{"compound": "TiMnPdCd", "space_group": "Pmmm", "method": "r2SCAN", "remark": "doubtful", "cell volume per atom [Å³/atom]": 16.5}
{"compound": "Ca2IrRhSi2", "space_group": "P21/m", "method": "PBEsol", "cell volume per atom [Å³/atom]": 19.2}
{"compound": "MgLa2FeSe3S3", "space_group": "R3", "method": "PBEsol", "cell volume per atom [Å³/atom]": 21.1}
{"compound": "VNbO4", "space_group": "C2/c", "method": "r2SCAN", "cell volume per atom [Å³/atom]": 10.1}
{"compound": "Ga3Al2P3Sb2", "space_group": "Imm2", "method": "PBEsol", "cell volume per atom [Å³/atom]": 23.4}
{"compound": "Sc3Rh4Cu", "space_group": "R-3m", "method": "PBEsol", "cell volume per atom [Å³/atom]": 15.1}
{"compound": "TiTa5Pt2", "space_group": "P-4m2", "method": "AM05", "cell volume per atom [Å³/atom]": 16.6}
{"compound": "CuZrF6", "space_group": "C2/m", "method": "SevenNet-0 (machine-learned potential)", "cell volume per atom [Å³/atom]": 16.8}
{"compound": "KPtO6I", "space_group": "P312", "method": "PBEsol", "cell volume per atom [Å³/atom]": 15.6}
{"compound": "cubic Mn2FeGa", "method": "PBEsol", "remark": "doubtful", "cell volume per atom [Å³/atom]": 11.4}
{"compound": "AgAlSe2", "space_group": "Pna21", "observed": "AgAlSe2 (I-42d): volume 23.83 Å³/atom (diffraction)", "method": "r2SCAN", "cell volume per atom [Å³/atom]": 24.7}
{"compound": "Hf2GaN", "space_group": "P63/mmc", "method": "r2SCAN", "cell volume per atom [Å³/atom]": 15.4}